First-principles data

Task: estimate the HLE17 result for SrSnF<sub>6</sub> (P312) ([11-20]–[1-100] shear strain: +1.8%).
Answer: calculated band gap 6.73 eV

Task: estimate the HSEsol result for IrPtCuAl (F-43m).
Answer: calculated band gap 0.00 eV

Task: estimate the DFT (r2SCAN) result for Cd2ZnSe3 (P3m1).
Answer: calculated band gap 1.12 eV
When Cd2ZnSe3 (alloy, P63mc) is measured, the band gap is 1.99 eV (295 K, photoluminescence).

Q: What does HSE12s give for Zr<sub>2</sub>AuZn (P4/mmm)?
A: The calculated band gap is 0.00 eV.

Task: estimate the BEEF-vdW result for La<sub>5</sub>Nb<sub>2</sub>O<sub>12</sub> (C2/m) (remark: doubtful: a missing or small moment may come from starting with too little spin, or none).
Answer: calculated band gap 0.00 eV

Q: What does hybrid DFT (HSE06) give for ordered Hg<sub>0.4</sub>Zn<sub>0.6</sub>Se<sub>0.8</sub>Te<sub>0.2</sub> (R3m)?
A: The calculated band gap is 0.65 eV.

Q: What does hybrid DFT (HSE06) give for YSc<sub>2</sub>S<sub>3</sub> (P-3m1)?
A: The calculated band gap is 0.00 eV.

Q: What does optB88-vdW give for W<sub>2</sub>PtNi (Pmm2)?
A: The calculated band gap is 0.00 eV.

Task: estimate the M08-HX result for BeCd3S4 (P-43m) (+0.5% biaxial strain in the (001) plane).
Answer: calculated band gap 4.84 eV

Task: estimate the WC result for CuGa<sub>3</sub>P<sub>2</sub>Te<sub>2</sub> (P-4m2).
Answer: calculated band gap 0.22 eV

Task: estimate the DD-r2SCANH result for YNbO<sub>4</sub> (P2/c).
Answer: calculated band gap 5.62 eV
Experimentally, YNbO4 (C2/c) has an optical gap of 4.4 eV (at an unstated temperature, from Tauc plots of transmittance, on a single crystal).

Q: What does hybrid DFT (HSE06) give for Mo<sub>2</sub>IrRh (P4/mmm) (biaxially strained by +2.4% in the (001) plane)?
A: The calculated band gap is 0.00 eV.

Q: What does PBEsol+D3 give for ZnAlAsSe (R3m) (-1.5% equibiaxial strain in (0001), other strain components zero)?
A: The calculated band gap is 1.53 eV.

Task: estimate the HLE17 result for PtCo2Pd (P4mm).
Answer: calculated band gap 0.00 eV

Task: estimate the PBEsol+SOC result for TiIr (Cmmm).
Answer: calculated band gap 0.00 eV
Measurements on TiIr (phase not stated) find a band gap of 0 eV (a metal, no gap).

Task: estimate the hybrid DFT (HSE06) result for ZrMo<sub>3</sub>CN<sub>3</sub> (P3m1) (at the lattice parameters of TiMo<sub>3</sub>CN<sub>3</sub>).
Answer: calculated band gap 0.00 eV

Q: What does DFT (PBEsol) give for Sn2OFBr (Cmme) (+5.4% shear strain between [010] and [001])?
A: The calculated band gap is 1.38 eV.

Task: estimate the hybrid DFT (HSE06) result for NbVO5 (Ama2) (+3.6% biaxial strain in the (001) plane).
Answer: calculated band gap 3.38 eV

Q: What does DFT (r2SCAN) give for SnAs2S2Te2 (R3m) (on the lattice of SnSb2S2Te2)?
A: The calculated band gap is 0.00 eV.

Q: What does DFT (r2SCAN) give for YCu<sub>4</sub>Ag (F-43m) (at the lattice parameters of YPd<sub>4</sub>Ag)?
A: The calculated band gap is 0.00 eV.

Q: What does DFT (r2SCAN) give for ordered In<sub>0.5</sub>Al<sub>0.5</sub>N (Pmn2<sub>1</sub>) (-0.8% uniaxial strain parallel to [010])?
A: The calculated band gap is 1.53 eV.
When In0.5Al0.5N (alloy, wurtzite, P63mc) is measured, the optical gap is 2.56 eV (film, sputtered on sapphire, degenerate n-type 10^20-10^21 cm-3, Burstein-Moss shifted).

Task: estimate the DFT (PBEsol) result for CsRbHfCl<sub>4</sub>Br<sub>2</sub> (I-4m2).
Answer: calculated band gap 3.56 eV

Q: What does hybrid DFT (HSE06) give for Hf2ZrSiO8 (I-42m)?
A: The calculated band gap is 5.92 eV.

Task: estimate the SG4 result for In<sub>4</sub>BAs<sub>5</sub> (Imm2).
Answer: calculated band gap 0.00 eV